Compound & Symmetry & Case & Method & Remark & Result & experiment \\
\hline
Sc2PbZrO6 & R32 & - & DFT (PBEsol) & - & hole eff. mass (directional harmonic avg.) 2.958 m₀ & - \\
InGaO$_3$ & R32 & biaxial ε$_∥$ = -2.25%, (0001) plane & DFT (PBEsol) & doubtful & hole eff. mass (directional harmonic avg.) 2.334 m₀ & - \\
In$_3$Al$_2$P$_2$As$_3$ & R3m & - & DFT-LDA & - & hole eff. mass (directional harmonic avg.) 0.157 m₀ & - \\
Cu$_2$O (cuprous oxide) & Pn$\bar{3}$m & - & DFT (PBEsol) & - & hole eff. mass (directional harmonic avg.) 0.326 m₀; shear modulus (VRH average) 5.58 GPa; Hill-averaged Young's modulus 16.50 GPa; elastic modulus C$_{11}$ 142.6 GPa; elastic modulus C$_{12}$ 125.1 GPa & hole mass = 0.66 m_e (cuprite, cyclotron resonance), shear modulus = 10.3 GPa (single crystal, ultrasonic), Young's modulus = 30.12 GPa (cuprite), C11 = 121 GPa (cuprite, simple cubic, quoted earlier experiment), C12 = 105 GPa \\
Cs4F2ICl & P4/mbm & - & DFT-LDA & - & hole eff. mass (directional harmonic avg.) 1.010 m₀ & - \\
ZrPtS$_4$ & P$\bar{3}$m1 & - & rev-vdW-DF2 & doubtful & hole eff. mass (directional harmonic avg.) 0.887 m₀ & - \\
MgPb$_3$S$_2$Se$_2$ & Cm & - & DFT (PBEsol) & - & hole eff. mass (directional harmonic avg.) 0.193 m₀ & - \\
Mo$_3$WS$_8$ & Pmm2 & biaxial ε$_∥$ = +1.6%, (010) plane & rev-vdW-DF2 & - & hole eff. mass (directional harmonic avg.) 0.625 m₀ & - \\
C1 Na1 O2 & P2$_{1}$/c & +1% uniaxial strain along [010] & GLLB-SC & doubtful: the differences between the cells may be largely numerical noise or rounding & hole eff. mass (directional harmonic avg.) 3.106 m₀ & - \\
Sn$_5$Ge$_3$O$_8$ & Cm & - & vdW-DF-C09 & doubtful & hole eff. mass (directional harmonic avg.) 2.688 m₀ & - \\
SnSSe & Cc & - & r2SCAN meta-GGA & doubtful & hole eff. mass (directional harmonic avg.) 1.002 m₀ & - \\
HfO$_2$ (hafnium oxide) & C2/m & - & DFT (PBEsol) & doubtful & hole eff. mass (directional harmonic avg.) 4.932 m₀ & - \\
trirutile magnesium tantalate & - & - & DFT (PBEsol) & - & hole eff. mass (directional harmonic avg.) 1.998 m₀ & - \\
Sn$_2$SSe$_3$ & P$\bar{3}$m1 & external pressure of 0.5 GPa & PBE+D3 & - & hole eff. mass (directional harmonic avg.) 1.092 m₀ & - \\
YScSi$_2$O$_7$ & C2 & - & rSCAN & doubtful & hole eff. mass (directional harmonic avg.) 2.346 m₀ & - \\
Zn2GaAl3O8 & Cm & - & DFT (PBE) & doubtful & hole eff. mass (directional harmonic avg.) 1.506 m₀ & - \\
Cs2LiVO4 & Cmc21 & +1% biaxial strain in the (001) plane & DFT (PBEsol) & doubtful & hole eff. mass (directional harmonic avg.) 7.449 m₀ & - \\
YPb$_2$TaO$_6$ & Amm2 & uniaxial strain ∥ [010]: +4.5% & PW91 & - & hole eff. mass (directional harmonic avg.) 0.773 m₀; strain energy 10.61 meV/atom; uniaxial normal stress (compression negative) 4.614 GPa & - \\
defect chalcopyrite zinc thiogallate & - & uniaxial strain ∥ [100]: -1% & r2SCAN meta-GGA & - & hole eff. mass (directional harmonic avg.) 0.649 m₀; strain energy 0.374 meV/atom; uniaxial normal stress (compression negative) -0.497 GPa & - \\
CsAgF$_2$ & P4/mmm & - & mBJ & - & hole eff. mass (directional harmonic avg.) 2.551 m₀ & - \\
TiSiC$_2$ & P6$_3$mc & - & DFT (PBEsol) & - & hole eff. mass (directional harmonic avg.) 0.738 m₀; shear modulus (VRH average) 76.10 GPa; Hill-averaged Young's modulus 200.9 GPa; elastic modulus C$_{11}$ 342.8 GPa; elastic modulus C$_{12}$ 124.7 GPa & - \\
CuAlAsCl & R3m & +2.4% biaxial strain in the (0001) plane, other dimensions held & PBEsol+U & - & hole eff. mass (directional harmonic avg.) 0.283 m₀; strain energy 9.688 meV/atom; direction-averaged in-plane stress σ$_{ip}$ (positive for tension) 2.958 GPa & - \\
LuHfNO$_2$ & Pmma & - & DFT (PBEsol) & - & hole eff. mass (directional harmonic avg.) 0.504 m₀ & - \\
Cl2 H1 Na1 Zn1 & Pmmm & at 10 GPa & DFT (PBEsol) & - & hole eff. mass (directional harmonic avg.) 0.975 m₀ & - \\